Formula	Symmetry	System	Method	Remark	Result	experiment
C16H10O4S10	P-1	at 1 GPa	rVV10	without LO-TO splitting	ω_max(Γ) 3106 cm⁻¹	-
Cu2FeSiS4	Pmn21	spins 90° spiral	PBEsol+U	-	largest atomic spin magnetic moment 3.301 Bohr magnetons	Cu2FeSiS4 (Pmn21): ordered moment = 2.9 μB (for Fe, give or take 0.1, at 2 K, by neutron diffraction, on a powder)
Ta2Fe3Ni4	C2/m, No. 12	on the lattice of V2Fe3Ni4	PBEsol	-	magnetic moment per atom 0.4 μB/atom	-
CdHg4S5	I-4	-	vdW-DF2	-	K0 41 GPa	-
Pt8Sn	I4/mmm, No. 139	-	PET-OMat-S (machine-learned potential)	-	stiffness matrix element C44 55.38 GPa; νH 0.419; longitudinal sound speed in the polycrystalline material 3.750 km s⁻¹; vt (polycrystal) 1.397 km s⁻¹; elastic Debye temperature θD 187.1 K	-
U3Fe2NiAl3	P-62m, No. 189	-	PBEsol	doubtful	lowest Γ-point phonon frequency excluding acoustic modes (imaginary reported as negative) -71.60 cm⁻¹	-
WSb2	I4/mcm, No. 140	-	LDA	doubtful: it includes the strain energy of another functional's geometry	E_f 0.3 eV/atom	-
KMg3CdP3	Pmm2	-	r²SCAN	-	E_f -0.7 eV/atom	-
CrVZrN3	P3m1	+1.5% biaxial strain in the (0001) plane, other dimensions held	LDA	-	DOS near EF (about ±0.2 eV) 0.553 states/eV per atom; spin polarization near EF 0.13 %; largest atomic spin magnetic moment 1.814 Bohr magnetons; magneto-crystalline anisotropy energy per atom (positive values indicate an easy axis) 0.000 meV per atom; magnetocrystalline anisotropy constant K (K > 0 for an easy axis) -0.003 MJ/m³; orbital part of the moment on the most strongly magnetic element -0.021 Bohr magnetons	-
Mg2GaN	R-3m, No. 166	-	PBEsol	-	lowest Γ-point phonon frequency excluding acoustic modes (imaginary reported as negative) 53.20 cm⁻¹	-
Sn3Ge2Si3	P3m1, No. 156	at 3 GPa	r²SCAN	-	ΔV/V0 -4.316 %	-
thortveitite-type Mg2As2O7	-	+2% uniaxial strain along [010]	r2SCAN+rVV10	-	calculated minimum direct energy gap 4.123 eV	-
CdZnSnO4	P2/m	-	MACE-MPA-0 (machine-learned potential)	without LO-TO splitting	ω_max(Γ) 619 cm⁻¹	-
Ca2CrSbO6	C2/m	spins parallel	PBEsol+U	-	magnetic moment per atom 0.3 μB/atom	Ca2CrSbO6 (P21/c): saturation moment per atom = 0.236 μB (powder, 5 K, magnetometry)
AgInSn	F-43m, No. 216	-	r²SCAN	-	D_calc 7.309 g/cm³; mean nearest-neighbor separation 2.931 angstrom; cell parameter a 6.770 angstrom; mean In-site bond distance (CN = 8) 2.931 angstrom	-
HfMnPd6	P4/mmm, No. 123	-	PBEsol	-	DOS near EF (about ±0.2 eV) 0.682 states/eV per atom; spin polarization near EF 17.92 %; largest atomic spin magnetic moment 3.842 Bohr magnetons; magneto-crystalline anisotropy energy per atom (positive values indicate an easy axis) -0.007 meV per atom; magnetocrystalline anisotropy constant K (K > 0 for an easy axis) -0.078 MJ/m³; orbital part of the moment on the most strongly magnetic element 0.017 Bohr magnetons	-
alpha-AgGaO2	R-3m, No. 166	+2.25% biaxial strain in the (0001) plane	WC	-	hole effective mass (harmonic mean over directions) 0.893 mₑ; strain energy Es 10.79 meV per atom; mean biaxial stress (tension positive) 6.267 GPa	-
Cd3MnTe4	R3m	-	HSE06	-	largest atomic spin magnetic moment 4.533 Bohr magnetons	-
Nb3MoRu2	P4/mmm, No. 123	+1.5% uniaxial strain along [001], other dimensions held	r²SCAN	-	strain energy Es 3.806 meV per atom; stress along the uniaxial loading direction (positive for tension) 5.700 GPa	-
LaSb	P4/mmm, No. 123	-	r²SCAN	-	E_f -1.2 eV/atom	LaSb (NaCl type, Fm-3m): formation enthalpy = -70.8 kcal/mol
GeMg4O5	I4/mmm	-	MACE-MPA-0 (machine-learned potential)	-	mean atomic volume 11 Å^3/atom	-
Hf3ZrO8	P-4m2, No. 115	-1% biaxial strain in the (110) plane	MACE-MPA-0 (machine-learned potential)	-	strain energy Es 2.893 meV per atom; mean biaxial stress (tension positive) -4.174 GPa	-
VMo3S7Se	P3m1, No. 156	on the lattice of NbMo3S7Se	rVV10	-	magnetic moment per atom 0.1 μB/atom	-
Au2CdSiSe4	Pmn21, No. 31	-	PBEsol	-	E_f -0.2 eV/atom	-
TiTa2Al2	P4/mbm, No. 127	-	HSE12	-	lowest Γ-point phonon frequency excluding acoustic modes (imaginary reported as negative) 101.4 cm⁻¹	-
Nb2Ti3V4	P-3m1, No. 164	+2% biaxial strain in the (0001) plane	HSE06	-	mean atomic volume 16 Å^3/atom	-
BaNiF6	R-3m, No. 166	+1.5% biaxial strain in the (0001) plane	HSE06	-	cell parameter a 7.478 angstrom; unit cell dimension c 6.952 angstrom; D_calc 4.587 g/cm³; mean nearest-neighbor separation 1.904 angstrom; shortest bond length from Ba to its first coordination sphere 2.810 angstrom; longest center-to-vertex distance in the Ba coordination polyhedron 2.892 angstrom	-
C4H4N6S2	C2/c, No. 15	at 8 GPa	r2SCAN+D3(BJ)	-	mean atomic volume 9 Å^3/atom	C4H4N6S2 (C2/c) at ambient pressure: volume = 11.82 Å³/atom (293 K, diffraction)
Zn4SSe3	Pmn21, No. 31	-	HSE06	-	calculated band-gap energy 2.7 eV	-
Mg3S2Te	P-3m1	-3% uniaxial strain along [11-20]	PBE0	-	calculated band-gap energy 1.2 eV	-
SrHfTeO6	P312, No. 149	-	MACE-MPA-0 (machine-learned potential)	-	lowest Γ-point phonon frequency excluding acoustic modes (imaginary reported as negative) 97.22 cm⁻¹	-
C4HClN2S2	P21/c	-	rVV10	-	calculated minimum direct energy gap 1.519 eV	-